B2PSb [R3m] (at 8 GPa) was studied in PBEsol, where its mean atomic volume equals 13.9 Å³/atom.

Within SevenNet-0 (machine-learned potential), CdZnSnO4 [Pmma] (-0.8% biaxial strain in the (001) plane) is found to have a mean atomic volume of 13.3 Å³/atom.

ordered Ta$_{0.5}$Nb$_{0.5}$Ru$_3$ [P4/mmm] (+1.5% uniaxial strain parallel to [100]) was studied in PBEsol, where its mean atomic volume equals 14.4 Å³/atom.

EuBi$_2$O$_4$Br [P4/mmm] was studied in MACE-MPA-0 (machine-learned potential), where its mean atomic volume equals 18.4 Å³/atom. In experiments on it, the volume is 17.46 Å³/atom (diffraction).

Within MACE-MPA-0 (machine-learned potential), ordered Si$_{0.5}$Ge$_{0.5}$O$_2$ [P2$_1$] is found to have a mean atomic volume of 16.5 Å³/atom.

Within PBEsol, ordered Hf$_{0.25}$Zr$_{0.75}$C [Pm$\bar{3}$m] ((110) in-plane biaxial strain of -1.2%) is found to have a mean atomic volume of 12.4 Å³/atom.

Within PBEsol, ordered Cd$_{0.5}$Zn$_{0.5}$SnO$_3$ [R3] is found to have a mean atomic volume of 12.2 Å³/atom.

Within PBE, GeTi$_3$O$_8$ [Cmmm] is found to have a mean atomic volume of 10.5 Å³/atom.

ordered In$_{0.5}$Ga$_{0.5}$As$_{0.5}$Sb$_{0.5}$ [Pmm2] ((001) in-plane biaxial strain of -1.5%) was studied in PBEsol, where its mean atomic volume equals 27.9 Å³/atom.

CuAu$_3$ [Pm$\bar{3}$m] was studied in EAM (force field), where its mean atomic volume equals 15.7 Å³/atom. Experiment gives it a volume of 17.07 Å³/atom (diffraction).

Sc5Al2N7 [R-3m] (+1% biaxial strain in the (0001) plane) was studied in PET-OMat-S (machine-learned potential), where its mean atomic volume equals 10.8 Å³/atom.

Within PBE, CSi$_2$ [P3m1] is found to have a mean atomic volume of 12.6 Å³/atom.